Calculated properties

Co2P (Fm-3m) was studied in PBE, where its atomic volume equals 11.4 Å3/atom. When Co2P (Pnma) is measured, the volume is 10.92 Å³/atom (diffraction).

Within r2SCAN+rVV10, KTi3Cl6 (potassium titanium chloride) (#162) is found to have an atomic volume of 24.4 Å3/atom.

Within r2SCAN, NaSi2O4(OH) (#1) is found to have an atomic volume of 13.0 Å3/atom.

CaPb2F6 (calcium lead fluoride) (#189) was studied in HSE06, where its atomic volume equals 14.5 Å3/atom.

Within r2SCAN+rVV10, Tl2GeBr6 (Fm-3m) is found to have an atomic volume of 29.3 Å3/atom.

Tl2CuRhBr6 (thallium copper rhodium bromide) (#148) was studied in r2SCAN+rVV10, where its atomic volume equals 26.1 Å3/atom.

elpasolite cesium sodium yttrium fluoride (#225) was studied in r2SCAN+rVV10, where its atomic volume equals 17.9 Å3/atom.

Within r2SCAN+D4, Bi4TeSe2 (#166) is found to have an atomic volume of 32.2 Å3/atom.